r2SCAN predicts that HfNbVTiO$_{8}$ (space group Pmmm) has a density of electronic states g(E) within roughly 0.4 eV on either side of the Fermi level of 0.262 states/eV per atom, a spin polarization near the Fermi level of 62.48 % and a largest atomic spin magnetic moment of 1.291 μ_B. PBEsol predicts that Tl$_{3}$AsS$_{3}$ (space group R3m) has an electron band mass of 0.31 m_0. MEAM (force field) gives CrFe$_{2}$CoNi$_{8}$ (space group P4/mmm) a cell volume per atom of 11.2 Å^3/atom. LDA gives SnHf$_{3}$O$_{8}$ (space group P3m1) (-0.8% biaxial strain in the (0001) plane) a theoretical VBM–CBM gap of 3.91 eV. PBE predicts that Al$_{6}$P$_{5}$As (space group Cm) (remark: doubtful) has an electron band mass of 0.22 m_0. PBEsol gives YGaAl$_{2}$N$_{4}$ (space group P$\bar{4}$2m) (-1% uniaxial strain along [001]) a mean transverse strain ε$_{trans}$ of 0.402 %. PBEsol gives BAl3C3 (space group P63/mmc) a density of electronic states g(E) within roughly 0.4 eV on either side of the Fermi level of 0.059 states/eV per atom. PBEsol gives lead zirconate titanate 50/50 (Pb$_{2}$ZrTiO$_{6}$) (space group P4mm) (+0.75% uniaxial strain along [100]) a total energy per atom referenced to zero strain of 0.350 meV atom⁻¹ and a uniaxial stress (tension positive) of 1.202 GPa. WC gives cobalt monoselenide (CoSe) (space group P6$_{3}$/mmc) a cell volume per atom of 14.5 Å^3/atom. In the lab, it shows a volume of 15.12 Å³/atom (diffraction). PBE+D3(BJ) predicts that ZrPtSe$_{2}$Te$_{2}$ (space group P2/m) has a formation energy of -0.65 eV/atom. spline MEAM (force field) predicts that elemental silicon (Si) (space group Ia$\bar{3}$) has a S-wave velocity of the polycrystalline material of 5.538 km/s and a Debye temperature from elastic constants of 711.8 K. In the lab, it shows a Debye temperature of 517 K (polycrystal, calorimetric, low-temperature heat capacity). In the lab, Si (Fd-3m) shows a transverse speed of sound of 5.34 km/s. PBEsol predicts that CdHf$_{5}$ (space group P$\bar{6}$2m) has a cell volume per atom of 21.2 Å^3/atom.